First-principles data

PET-OMat-S (machine-learned potential) gives monoclinic Ni3SbSn3 in Cm, no. 8 (biaxially strained by +1.5% in the (100) plane, cell otherwise fixed) an E_strained − E_unstrained of 5.794 meV per atom and a ⟨σ∥⟩ (tension positive) of 3.216 GPa. PET-OMat-S (machine-learned potential) predicts that rhombohedral ordered AlAs0.2Sb0.8 in R3m, no. 160 (+1% (0001) biaxial strain) has a volume of 29.3 Å³ per atom. r²SCAN predicts that monoclinic ordered Ta0.5Nb0.5N in Pm, no. 6 (+2% uniaxial deformation along [100]) has a cell parameter a of 5.325 Å, a unit cell dimension b of 2.904 Å, a cell parameter along the c axis of 8.980 Å, a mass per unit volume of 10.83 g cm⁻³, an average nearest-neighbor distance of 2.083 Å and a smallest first-neighbour distance of niobium of 2.172 Å. GGA-PBEsol predicts that hexagonal ordered Si0.5Ge0.5 in P63/mmc, no. 194 has an E_f of 0.29 eV per atom. GGA-PBE gives rhombohedral N2Zr3 in R-3c, no. 167 (-1% (10-10) biaxial strain) a density of states within about 0.2 eV of the Fermi energy of 0.407 states/eV per atom. PET-OMAD-S (machine-learned potential) predicts that monoclinic MoNbSi8W2 in P2/m, no. 10 has a volume of 13.6 Å³ per atom. GGA-PBE gives L12 Pt3In in Pm-3m an E_f of -0.34 eV per atom. SevenNet-0 (machine-learned potential) predicts that Al2MnO4 spinel (-1.6% (001) biaxial strain) has a volume of 10.1 Å³ per atom. rev-vdW-DF2 gives monoclinic MoSe3TeTi in P21/m, no. 11 (constrained to the HfTiSe3Te lattice) a density of states within about 0.4 eV of the Fermi energy of 0.451 states/eV per atom. PET-OMAD-S (machine-learned potential) gives tetragonal BiGaPt6 in P4/mmm, no. 123 (remark: without LO-TO splitting) a top zone-centre optical mode of 183 cm^-1. r²SCAN+rVV10 predicts that Ge8SSe7 in Pm has an E_f of -0.23 eV per atom. rev-vdW-DF2 gives Pt3SSe5 in P3m1 (on the lattice of Sn3SSe5) an electron effective mass of 0.27 m0. PET-OMAD-S (machine-learned potential) gives W3MoO12 in Pmm2 (+1.6% uniaxial strain along [010]) a volume of 14.0 Å³ per atom. MACE-MPA-0 (machine-learned potential) gives monoclinic AgCo5Cu2 in Pm, no. 6 a shear modulus (VRH average) of 58.21 GPa and a polycrystalline Young's modulus (Hill) of 155.6 GPa. PET-OMat-S (machine-learned potential) predicts that RuIr in P-6m2 (-0.5% biaxial strain in the (10-10) plane) has an E_strained − E_unstrained of 1.347 meV per atom and a ⟨σ∥⟩ (tension positive) of -3.118 GPa. PBE+D3(BJ) predicts that TaMo3S5Se3 in Pm (-0.75% uniaxial strain along [001]) has a volume of 18.4 Å³ per atom. LDA predicts that trigonal AlAsGaSb in P3m1, no. 156 has an E_f of -0.20 eV per atom. MACE-MPA-0 (machine-learned potential) gives orthorhombic HfO6Sr2Ti in Pmm2, no. 25 (+1.5% uniaxial deformation along [100]) an E_strained − E_unstrained of 2.368 meV per atom and a uniaxial stress (tension positive) of 3.723 GPa. PBE+D3 predicts that cubic perovskite H3KMg (-0.75% (001) biaxial strain) (remark: without LO-TO splitting) has a top zone-centre optical mode of 1210 cm^-1. PET-MAD-S 1.6 (machine-learned potential) gives wurtzite HgS in P63mc (-1.2% uniaxial strain along [11-20]) a lowest q = 0 optical phonon frequency ν_opt (minus sign if imaginary) of 22.24 cm^-1. GGA-PBEsol gives tetragonal SrTiO3 in I4/mcm (+1.5% biaxial strain in the (001) plane) a lowest q = 0 optical phonon frequency ν_opt (minus sign if imaginary) of -154.1 cm^-1, a one-third of the trace of the high-frequency dielectric tensor of 6.395 and a static refractive index n(0) averaged over directions of 2.529. Measurements on unstrained SrTiO3 (Pm-3m) find a refractive index of 2.49. Measurements on unstrained SrTiO3 (perovskite, Pm-3m) find an electronic permittivity of 5.2. GGA-PBEsol predicts that a nanosheet of MoSSe (+1.2% in-plane biaxial strain) has an average nearest-neighbor distance of 2.438 Å, a geometric thickness (center to center of the outermost atoms) of 3.402 Å, a smallest first-neighbour distance of molybdenum of 2.394 Å and a longest Mo–neighbour distance in the first coordination sphere of 2.527 Å. GFN1-xTB (tight binding) gives β-N4Si3 in P63/m, no. 176 (+3% (11-20) biaxial strain) an electron effective mass of 1.00 m0. Experiment gives N4Si3 (amorphous) an electron mass of 0.5 m_e (film, approximate value). SevenNet-0 (machine-learned potential) gives tetragonal HfO6Pb2Ti in I4mm, no. 107 a volume of 13.7 Å³ per atom. LDA predicts that tetragonal NbNiSi in P4222, no. 93 (remark: doubtful: it includes the strain energy of another functional's geometry) has an energy relative to the F-43m ordering of 315.8 meV per atom. PBE+D2 predicts that monoclinic ordered InTe0.5S0.5 in P21/m, no. 11 has a calculated energy band gap of 0.30 eV. GGA-PBE gives tetragonal Si2Sr an E_f of -0.37 eV per atom. Experimentally, it has a formation enthalpy of -120.9 kJ/mol (298 K, Knudsen effusion mass spectrometry and weight loss). GGA-PBE predicts that tetragonal HfO8Ti2Zr in I-4, no. 82 (biaxially strained by +1.5% in the (001) plane, cell otherwise fixed) has a calculated Eg (direct) of 3.160 eV. AM05 gives tetragonal Al2InN6Sc3 in P4mm, no. 99 (remark: doubtful: it includes the strain energy of another functional's geometry) an E_f of -1.46 eV per atom. GGA-PBEsol predicts that cubic CuLuOsY in F-43m, no. 216 has an elastic stiffness c44 of 59.33 GPa, a Poisson's ratio from the Hill-averaged bulk and shear moduli of 0.314, an isotropic aggregate VP of 4.028 km s⁻¹, a polycrystalline shear wave velocity of 2.099 km s⁻¹ and a Debye temperature from elastic wave velocities of 263.2 K. GGA-PBEsol gives C49 Si2Ti in Cmcm, no. 63 a density of states within about 0.2 eV of the Fermi energy of 0.273 states/eV per atom. LDA+SOC gives a sheet of PtTe a density of states within about 0.2 eV of the Fermi energy of 0.588 states/eV per atom.